Compound, Symmetry, System, Method, Remark, Computed band gap [eV], lab value
IrSb3, Im-3, -, r²SCAN0, -, 1.51, -
Cl1 O3 Pb1 V1, Pnma, lattice parameters and atomic positions from r2SCAN+rVV10, CAM-B3LYP, -, 6.08, "band gap = 2.25 eV (powder, diffuse reflectance)"
Th3N4, R-3m, -, HSE06+D3, -, 2.30, band gap = 1.7 eV
HfNiSn half-Heusler, -, -, r²SCANh, -, 0.77, "band gap = 0.49 eV (roughly, above 200 K, from the activation of conduction, on a single crystal)"
Ba2 In1 Sm1 Te5, Cmc2_1, lattice parameters and atomic positions from r2SCAN+rVV10, LC-ωPBE, 4f levels left out, 5.59, -
2H-WSe2, -, -, "HSE06, corrected for spin-orbit coupling", -, 1.65, "band gap = 1.2 eV (2H, bulk, indirect)"
B6 Eu1, Pm-3m, -, r²SCAN0, -, 0.00, -
orthorhombic GeS, Pnma, on the r2SCAN+rVV10 structure, DD-RSH-CAM with spin-orbit coupling, -, 1.64, band gap = 1.65 eV